Simulation summary

| Compound | Space group | Case | Method | Remark | Result | experimental value |
|---|---|---|---|---|---|---|
| trigonal SnSi₅C₆ | P3m1 | - | PBEsol | - | computed band gap 0.64 eV | - |
| rhombohedral GaBAsP | R3m | -0.75% uniaxial strain parallel to [11̄00] | r²SCAN+rVV10 | - | lowest optical phonon at the zone centre (negative if imaginary) 100.8 cm⁻¹ | - |
| cubic TiMoCoPt | F4̄3m | - | EAM (force field) | not the ground state | lowest optical phonon at the zone centre (negative if imaginary) 150.8 cm⁻¹ | - |
| tetragonal Nb₂MnFe | P4/mmm | - | WC | - | density of states within about 0.2 eV of the Fermi level 0.796 states/eV per atom; spin polarisation near the Fermi level 50.13 %; largest spin moment on one atom 1.153 μB | - |
| hexagonal SrAg₅ | P6/mmm | - | PBEsol | - | volume 20.9 Å³/atom | volume 21.47 Å³/atom (diffraction) |
| rhombohedral AgGa₂ | R3̄m | - | PBE | - | formation energy 0.02 eV/atom | - |
| rhombohedral ZrGeO₄ | R3̄m | +2.4% shear deformation between [11̄00] and [0001] | LDA | - | electron effective mass 0.85 m_e | - |
| tetragonal BaTiO₃ | I4/m | -2% isotropic strain within the (001) plane | AM05 | doubtful | electron effective mass 2.36 m_e | BaTiO3 (P4mm): electron mass 6.5 m_e (n-type) |
| orthorhombic In₂SnO₅ | Pnma | - | PBE | - | electron effective mass 0.20 m_e | - |
| orthorhombic CuAgCr₂Ti₂S₈ | Imm2 | - | LDA | - | magnetic moment 0.43 μB/atom | - |
| tetragonal Pb₂ZrTiO₆ | P4/mmm | external pressure of 12 GPa | r²SCAN+rVV10 | - | hole mass (harmonic mean over directions) 0.427 m_e | - |
| hexagonal NaRu₃Si₂ | P6/mmm | - | SCAN | - | magnetic moment 0.38 μB/atom | - |